First-principles data

InGaAlN3 (space group Cc), under uniaxial strain of +0.8% in the [010] direction / GGA-PBE / energy relative to the unstrained cell 0.578 meV/atom / uniaxial stress, positive in tension 1.886 GPa
SiO2 (space group C2221) / non-SCC DFTB (tight binding) / volume 13.9 Å³ per atom; vs measured: volume 15.08 Å³/atom (diffraction)
Lu4Se3S (space group Pm-3m) / PET-OMat-S (machine-learned potential) / volume 21.6 Å³ per atom
Pb3Si3N8 (space group Pm) / r2SCAN meta-GGA / calculated band gap 0.47 eV